Formula, Space group, System, Functional, Remark, Result, experiment
Mg3Cu2Tl, "P4/mmm, tetragonal", -, PET-OMAD-S (machine-learned potential), without LO-TO splitting, top optical phonon 271 cm⁻¹, -
Ti5Pd, "P4/mmm, tetragonal", -, r2SCAN-L, -, volume 17 Å³ per atom, -
Zr2TiHfN4, "P3m1, trigonal", -, PET-OMat-S (machine-learned potential), -, lowest optical phonon at the zone centre (negative if imaginary) 89.30 cm⁻¹, -
NaCd2GaSe3S, "Cm, monoclinic", -, PBEsol, -, energy of formation -0.7 eV per atom, -
In3SbTe2, "Immm, orthorhombic", at 0.5 GPa, r2SCAN, -, volume 29 Å³ per atom, -
Na6OTe2, Fm-3m, -, PBEsol, -, shear modulus (Hill average) 11.37 GPa; Young's modulus (Hill average) 28.70 GPa; elastic constant C11 40.12 GPa; elastic constant C12 10.13 GPa; elastic constant C44 9.43 GPa, -
skutterudite CoSb3, -, at 0.5 GPa, PET-MAD-S 1.6 (machine-learned potential), -, volume 23 Å³ per atom, CoSb3 (Im-3) at ambient pressure: volume 23.69 Å³/atom (diffraction)
LaNiZnAl, "R3m, rhombohedral", -, HSE06, -, energy of formation -0.5 eV per atom, -
Pd3Si, "Pm-3m, cubic", -, MACE-MPA-0 (machine-learned potential), without LO-TO splitting, top optical phonon 240 cm⁻¹, -
B2PAs, "P-4m2, tetragonal", at 4 GPa, AM05, -, volume 12 Å³ per atom, -
FePd2Cu, "Fmmm, orthorhombic", -, r2SCAN, -, lattice constant a 5.570 Å; lattice constant b 5.571 Å; lattice constant c 6.958 Å; density 10.22 g/cm³; mean distance to the nearest neighbour 2.628 Å; mean distance from Cu to its 12 nearest neighbours 2.680 Å, -
LiAl2BiO6, "R3, rhombohedral", -, LDA, -, computed band gap 1.2 eV, -
NbNiB4, "Cmmm, orthorhombic", -, WC, doubtful: it includes the strain energy of another functional's geometry, energy of formation -0.3 eV per atom, -
In3AlAs4, "Pm, monoclinic", -, r2SCAN+SOC, -, volume 27 Å³ per atom, -
Ba2SrCa3Mg6, "C2/m, monoclinic", -, PBEsol, -, energy of formation -0.1 eV per atom, -
Mg2CdZnO4, "P-4m2, tetragonal", -, revTPSS, -, mean electron mass 0.23 electron masses, -